Computed values

We ran PBEsol on vanadium substituting for titanium in dolomite-type BaB$_2$TiO$_6$ (1 in 4) and found that its computed maximum gap around the Fermi energy is 1.592 eV and its computed occupied-unoccupied gap is 0.178 eV.
When HfTiO4 (P21/m) is calculated with rev-vdW-DF2, the computed maximum gap around the Fermi energy is 3.501 eV and the computed occupied-unoccupied gap is 3.501 eV. Experiment gives HfTiO4 (orthorhombic, Pbcn) an optical gap of 3.42 eV (film, annealed, indirect allowed transition, XPS Hf:Ti 0.38:0.62, optical absorption).
When gallium substituting for germanium (Ga$_{Ge}$) in monoclinic Li$_2$CaGeSO$_3$ (Cm) (1 in 4) is calculated with PBE+D3(BJ), the computed maximum gap around the Fermi energy is 3.466 eV and the computed occupied-unoccupied gap is 0.000 eV.
We ran PBEsol on a sheet of SnBiSbS4 and found that its computed maximum gap around the Fermi energy is 0.579 eV and its computed occupied-unoccupied gap is 0.579 eV.
We ran PBEsol on cadmium substituting for indium (Cd$_{In}$) in trigonal InGaAlP$_3$ (P3m1) (under +1% of biaxial strain in the (0001) plane (on the ordered crystal's own axes), 1 in 4) and found that its computed maximum gap around the Fermi energy is 0.831 eV and its computed occupied-unoccupied gap is 0.000 eV.
We ran rev-vdW-DF2 on a neutral sulfur vacancy defect (Vac$_{S}$) (site 3 of 7) in triclinic Sn$_4$S$_7$Se (P1) (24-atom cell) and found that its computed maximum gap around the Fermi energy is 0.444 eV and its computed occupied-unoccupied gap is 0.444 eV.
When Sb substituting for S in zinc-blende CdS (F-43m) (1 in 16) is calculated with r2SCAN, the computed maximum gap around the Fermi energy is 1.097 eV and the computed occupied-unoccupied gap is 0.000 eV. When undoped CdS (zincblende, F-43m) is measured, the band gap is 2.4 eV (300 K, direct).
We ran r2SCAN on neutral silicon on the germanium site (Si$_{Ge}$) in tetragonal Sn$_2$GeSi (P$\bar{4}$m2) (32-atom cell) and found that its computed maximum gap around the Fermi energy is 0.265 eV and its computed occupied-unoccupied gap is 0.265 eV.
We ran LDA on SiGe5N8 (Pm) and found that its computed maximum gap around the Fermi energy is 2.603 eV and its computed occupied-unoccupied gap is 2.603 eV.
We ran LDA on a neutral nitrogen vacancy defect (Vac$_{N}$) (site 3 of 3) in trigonal GaAl$_5$N$_6$ (P31m) (36-atom cell) and found that its computed maximum gap around the Fermi energy is 2.562 eV and its computed occupied-unoccupied gap is 0.000 eV.
We ran GFN1-xTB (tight binding) on monoclinic W$_3$MoS$_4$Se$_4$ (Cm) and found that its computed maximum gap around the Fermi energy is 1.421 eV and its computed occupied-unoccupied gap is 1.421 eV.
We ran HSE06@PBE on As substituting for O in rutile GeO2 (P42/mnm) (1 in 16) (remark: doubtful) and found that its computed maximum gap around the Fermi energy is 1.297 eV. Measurements on undoped GeO2 (rutile, P42/mnm) find a band gap of 4.68 eV (10 K, optical absorption).
We ran r²SCANh on trigonal Mo$_2$S$_3$Te (P3m1) and found that its computed maximum gap around the Fermi energy is 0.720 eV and its computed occupied-unoccupied gap is 0.720 eV.
When phosphorus substituting for oxygen (P$_{O}$) (2-fold site) in trigonal BaSr$_2$MgGe$_2$O$_8$ (P$\bar{3}$m1) (1 in 16) is calculated with r²SCANh, the computed maximum gap around the Fermi energy is 2.867 eV, the computed occupied-unoccupied gap is 0.000 eV, the total magnetic moment per cell is 1 μ_B and the largest on-site spin moment is 0.332 μ_B.
We ran PBE on titanium substituting for tin (Ti$_{Sn}$) in rhombohedral Mg$_2$SnSiO$_6$ (R3) (1 in 4) and found that its computed maximum gap around the Fermi energy is 3.566 eV and its computed occupied-unoccupied gap is 3.566 eV.
We ran HSEsol on a freestanding sheet of germanium selenide and found that its computed maximum gap around the Fermi energy is 1.327 eV and its computed occupied-unoccupied gap is 1.327 eV.